DFT results

SevenNet-0 (machine-learned potential) predicts that Ta5BSn3 (P63/mcm) has a B_0 of 126 GPa.

DFT (PBEsol) predicts that Hg₂Cd₃S₅ (No. 160) has a cell volume per atom of 25.1 Å3/atom.

MACE-MPA-0 (machine-learned potential) gives Ge4SO7 (R3) (remark: without LO-TO splitting) a maximum zone-center phonon frequency (no LO-TO splitting) of 634 cm^-1.

DFT (PBEsol) gives KAlTe₂ (No. 84) (+3% biaxial strain in the (001) plane) a cell volume per atom of 48.5 Å3/atom.

r2SCAN meta-GGA gives IrPtCuAl₆ (No. 99) an E_form of -0.49 eV atom⁻¹.

HSE06 hybrid DFT predicts that InGa₃N₄ (No. 160) (on the lattice of InAl3N4) has a calculated E_g^dir of 1.963 eV. When InGa3N4 (alloy, P63mc) is measured, the band gap is 2.55 eV (film, 105 nm, 295 K, optical transmission).

SevenNet-0 (machine-learned potential) gives BaZrNi₂Sb₂ (No. 160) a cell volume per atom of 24.8 Å3/atom.

HSE06 hybrid DFT predicts that Ba₄BiO₆ (No. 167) (+2.4% biaxial strain in the (10-10) plane, other dimensions held) has an average DOS within approximately ±0.4 eV of the Fermi level of 0.227 states/eV per atom, a strain energy per atom of 11.90 meV per atom and a mean in-plane stress (negative in compression) of 3.910 GPa.

DFT (PBEsol) predicts that ScPtCoCu (No. 47) has a magnetic moment of 0.16 μ_B/atom.

DFT (PBEsol) gives Fe₃Au₈ (No. 12) (spins alternating (010) planes) a cell volume per atom of 15.8 Å3/atom.

TM gives Ru₂Mn (No. 164) (remark: not the ground state) an average DOS within approximately ±0.2 eV of the Fermi level of 1.095 states/eV per atom, a Fermi velocity averaged over the Fermi surface of 3.575 10⁵ m/s, a spin polarisation near the Fermi level of -7.03 % and a highest spin moment of any atom of 2.789 μ_B.

PET-MAD-S 1.6 (machine-learned potential) predicts that LaZrN2 (R-3m) has a C44 of 121.3 GPa, a ν (Hill average) of 0.227, a longitudinal sound velocity v_l (polycrystalline) of 6.524 km s⁻¹, a transverse wave speed c_T in a polycrystalline solid of 3.879 km s⁻¹ and a θ_D from the mean sound velocity of 522.9 K.

r2SCAN meta-GGA gives Fr₂TeCl₆ (No. 225) (+2.4% biaxial strain in the (110) plane, other dimensions held) (remark: doubtful) a conduction-band effective mass of 0.77 m_e.

AM05 predicts that Cs₂HI (No. 127) (+1% biaxial strain in the (001) plane) has a calculated E_g^dir of 3.011 eV.

rev-vdW-DF2 gives HfSnPtTe6 (P3m1) (at 1.5 GPa) an average DOS within approximately ±0.2 eV of the Fermi level of 0.456 states/eV per atom.

WC gives rock-salt TaC a cell volume per atom of 11.0 Å3/atom. Experiment gives it a volume of 11.04 Å³/atom (diffraction).

HSE06 hybrid DFT predicts that ZnSe2 (Fm-3m) has a calculated energy gap of 0.00 eV.

BEEF-vdW gives Sr₂AlNbO₆ (No. 225) a G_VRH of 103.8 GPa, an E_VRH of 256.9 GPa, a C11 of 276.5 GPa, a C12 of 106.4 GPa and a C44 of 118.6 GPa.

HSE06 hybrid DFT gives FeZn₆ (No. 225) (spins ferromagnetic) a magnetic moment of 0.29 μ_B/atom.

DFT-LDA predicts that Pb₃Hg₅S₇Se (No. 156) has an E_form of -0.41 eV atom⁻¹.

HSE12s predicts that KHg4Bi3 (P4/mmm) (-4.5% biaxial strain in the (001) plane) (remark: doubtful) has an average DOS within approximately ±0.2 eV of the Fermi level of 0.361 states/eV per atom.

vdW-DF-cx predicts that CuInSn₂O₆ (No. 146) (-1% uniaxial strain along [11-20]) (remark: doubtful: the average over energy may be far from the value at the Fermi level itself, and can even change the other way) has an average DOS within approximately ±0.2 eV of the Fermi level of 0.721 states/eV per atom.

DFT (PBEsol) predicts that Na₂AuGaF₆ (No. 12) has a cell volume per atom of 14.6 Å3/atom.

DFT (PBEsol) gives AlB2P2Sb (P3m1) (remark: without LO-TO splitting) a maximum zone-center phonon frequency (no LO-TO splitting) of 706 cm^-1.